Computed values

- Ti2SrBaO6 (P4mm, no. 99): GGA-PBE unit-cell parameter a 3.962 Å, unit-cell edge length c 8.191 Å
- Si7C (R3): SCAN (remark: doubtful: it includes the strain energy of another functional's geometry) formation energy from the elements 0.31 eV atom⁻¹
- Mo4Ta(110) surface (I4/m, no. 87), 9.9 Å film: PET-OMAD-S (machine-learned potential) surface energy 3.33 J/m^2
- Bi2MnTe4, neutral Te vacancy defect (VTe) (next to 3 Bi) in a sheet, 28-atom cell: GGA-PBEsol calculated occupied-unoccupied gap 0.085 eV
- SnInAg6 (P4/mmm, no. 123): PET-MAD-S 1.6 (machine-learned potential) volume per atom 18.7 A^3/atom
- TaN, (10-10) film, about 8 Å thick: GGA-PBEsol work function 4.38 eV
- LaSe, (001) slab, about 9 Å thick, with Mn for the outermost La: GGA-PBE density of electronic states g(E) within roughly 0.2 eV on either side of the Fermi level 0.447 states/eV per atom, spin polarisation in the vicinity of the Fermi level -69.88 %, maximum site-projected spin moment 4.315 μ_B
- zinc blende ZnS(110) surface, 3.8 Å film: RPBE electron affinity (EA) 2.92 eV; vs experiment: electron affinity = 3.8 eV ((110) face, photoemission ionisation energy minus band gap)
- diamond cubic Si (Fd-3m, no. 227), substitutional B (BSi), 1 in 32: GGA-PBEsol unit-cell parameter a 5.386 Å, mean dopant–neighbour distance over the 4 closest atoms 2.056 Å, volumetric strain based on volume per atom -2.960 %
- Li5AlO4 (Pmmn), (010) surface, 6.4 Å film: WC electron affinity (EA) 1.55 eV
- InAgS2(11-20) surface (R-3m, no. 166), 7.6 Å film: LDA calculated min. direct gap 2.417 eV; vs experiment: bulk InAgS2 (chalcopyrite, I-42d): band gap = 1.9 eV
- ZrO2 (Pca21, no. 29), neutral Zr vacancy defect (VZr), 24-atom cell: GGA-PBEsol (remark: doubtful) cell spin magnetic moment 4 μ_B, maximum site-projected spin moment 0.813 μ_B
- GeS(11-20) surface (R3m, no. 160), 15.0 Å film: GGA-PBEsol average nearest-neighbor distance 2.457 Å, geometric slab thickness excluding atomic radii 13.12 Å, smallest interatomic separation 2.378 Å
- SnCd2Se3 (P-3m1, no. 164), neutral Sn interstitial (Sn(i)), 24-atom cell: r²SCAN density of electronic states g(E) within roughly 0.4 eV on either side of the Fermi level 0.237 states/eV per atom
- NaTl-type LiZn (Fd-3m), (111) surface, 10.5 Å film: LDA (remark: doubtful: it includes the strain energy of another functional's geometry) surface energy 0.82 J/m^2
- Al2InSc2N5 (R-3m, no. 166), Zr replacing Sc (ZrSc), 12.5% Zr: GGA-PBEsol unit-cell parameter a 3.087 Å, unit-cell edge length c 37.68 Å, mean dopant–neighbour distance over the 6 closest atoms 2.211 Å, volumetric strain based on volume per atom 0.449 %
- AlBN2, O substituting for N (next to 2 B) in a sheet, 1 in 16: optB88-vdW (remark: doubtful) cell spin magnetic moment 0.500 μ_B, maximum site-projected spin moment 0.148 μ_B
- L12 PtFe3(111) surface (Pm-3m, no. 221), 6.4 Å film: GGA-PBEsol average nearest-neighbor distance 2.590 Å, geometric slab thickness excluding atomic radii 4.296 Å, smallest interatomic separation 2.575 Å
- Ge2Si5C5 (Cm, no. 8): GGA-PBEsol volume per atom 15.6 A^3/atom
- C11b WSi2, under -0.5% of biaxial strain in the (001) plane: GGA-PBEsol density of electronic states g(E) within roughly 0.4 eV on either side of the Fermi level 0.131 states/eV per atom
- Cs4SnGeICl11 (Cm): LDA hole effective mass mh* harmonically averaged over directions 1.311 m_0
- Ga2PAs(100) surface (P-4m2, no. 115), 13.7 Å film: HSE06@PBE calculated Eg 1.44 eV; vs experiment: bulk Ga2PAs (alloy, F-43m): band gap = 2.0 eV (300 K)
- InScYN3(010) surface (Imm2, no. 44), 9.5 Å film: GGA-PBE electron affinity (EA) 2.61 eV
- Si3Ge2Sn (P3m1, no. 156): GGA-PBE modulus of rigidity (Hill average) 43.68 GPa, modulus of elasticity (Hill average) 107.2 GPa, C11 125.0 GPa, C12 37.29 GPa, C13 29.92 GPa, C33 145.3 GPa
- Sn2CGe (R3m, no. 160): MACE-MPA-0 (machine-learned potential) volume per atom 22.2 A^3/atom
- hcp Hf(10-10) surface, 11.0 Å film: GGA-PBE (remark: doubtful: it includes the strain energy of another functional's geometry) surface energy 1.88 J/m^2
- NbScC2(11-20) surface (R-3m, no. 166), 9.6 Å film: GGA-PBE DOS at the Fermi level 0.220 states/eV per atom
- CsRbI2 (R-3m): MACE-MPA-0 (machine-learned potential) formation energy from the elements -1.66 eV atom⁻¹
- orthorhombic CaH2(010) surface, 7.1 Å film: GGA-PBE electron affinity (EA) 1.30 eV
- WPtNi (Imm2), (100) surface, 4.1 Å film: LDA density of electronic states g(E) within roughly 0.2 eV on either side of the Fermi level 1.087 states/eV per atom
- Si3N4, (0001) film, about 7 Å thick, with As for the outermost N: LDA calculated min. direct gap 1.220 eV
- Zr2N2ClBr (R3m, no. 160): PET-OMat-S+D3(BJ) (machine-learned potential) volume per atom 17.8 A^3/atom